DFT results

Sn2Ge2S4Te3Se, freestanding sheet / PBEsol / ΔEf: -0.1 eV atom⁻¹
CdSnSiGeO7 (space group No. 1) / PBE (remark: doubtful: it includes the strain energy of another functional's geometry) / ΔEf: -1.8 eV atom⁻¹
Sb4S3Te3 (space group C2/m) / SevenNet-l3i5 (machine-learned potential) / ΔEf: -0.2 eV atom⁻¹
PtS (space group P42/mmc) / PET-MAD-S 1.6 (machine-learned potential) / ΔEf: -0.6 eV atom⁻¹ [experiment: formation enthalpy = -81.6 kJ/mol, or -0.423 eV/atom (cooperite)]
HfZrN2 (space group No. 123) / WC (remark: doubtful: it includes the strain energy of another functional's geometry) / ΔEf: -1.9 eV atom⁻¹
YSc6AlN8 (space group Fm-3m) / PBE / ΔEf: -1.7 eV atom⁻¹
Cd3SeTe2 (space group P3m1) / PET-MAD-S 1.6 (machine-learned potential) / ΔEf: -0.6 eV atom⁻¹
Ta2WSi6 (space group No. 21) / SevenNet-0 (machine-learned potential) / ΔEf: -0.5 eV atom⁻¹
ScInAl6N8 (space group No. 8) / PBEsol / ΔEf: -1.3 eV atom⁻¹
MoSeTe (space group No. 11), freestanding sheet, 1-layer slab / PET-MAD-S 1.6 (machine-learned potential) (remark: doubtful: it includes the strain energy of another functional's geometry) / ΔEf: -0.5 eV atom⁻¹
WGeSi (space group No. 107) / optB86b-vdW (remark: doubtful: it includes the strain energy of another functional's geometry) / ΔEf: -0.1 eV atom⁻¹
rutile-type rhodium(IV) oxide / optB88-vdW / ΔEf: -1.1 eV atom⁻¹ [experiment: formation enthalpy = -0.8462 eV/atom (powder, 298.15 K, solid-state EMF cell)]
YSc2Al2N5 (space group C2/m) / PBEsol / ΔEf: -1.6 eV atom⁻¹
Pt2Si3 (space group No. 194) / rev-vdW-DF2 (remark: doubtful: it includes the strain energy of another functional's geometry) / ΔEf: -0.5 eV atom⁻¹
Sb2SSeTe (space group No. 160) / LDA (remark: doubtful: it includes the strain energy of another functional's geometry) / ΔEf: -0.2 eV atom⁻¹
beta-tritin tetranitride (space group No. 176) / PBE (remark: doubtful: it includes the strain energy of another functional's geometry) / ΔEf: 0.3 eV atom⁻¹